Formula	Space group	Functional	BSE refractive index at 589 nm	expt.
PbHfO3	Ima2	HSE06+BSE	2.399	-
Mg2GeO4	Cmc21	HSE06+BSE	1.895	Mg2GeO4 (Fd-3m): refractive index 1.769 (powder, at 589 nm, grain immersion in white light)
monoclinic Mg4SnGeO8	Cm	HSE06+BSE	1.930	-
GaGeO3	P-31m	HSE06+BSE	2.001	-
triclinic FrCs3H4O4	P1	HSE06+BSE	1.808	-
Cs2MgBr2Cl2	I4/mmm	HSE06+BSE	1.860	-
tetragonal MgAl2S4	I-42m	G0W0+BSE	2.157	-
SrSiO3	R-3m	HSE06+BSE	1.905	SrSiO3 (monoclinic): refractive index 1.637 (at 589 nm, larger of two listed indices)
trigonal BeSe	P-3m1	HSE06+BSE	2.517	-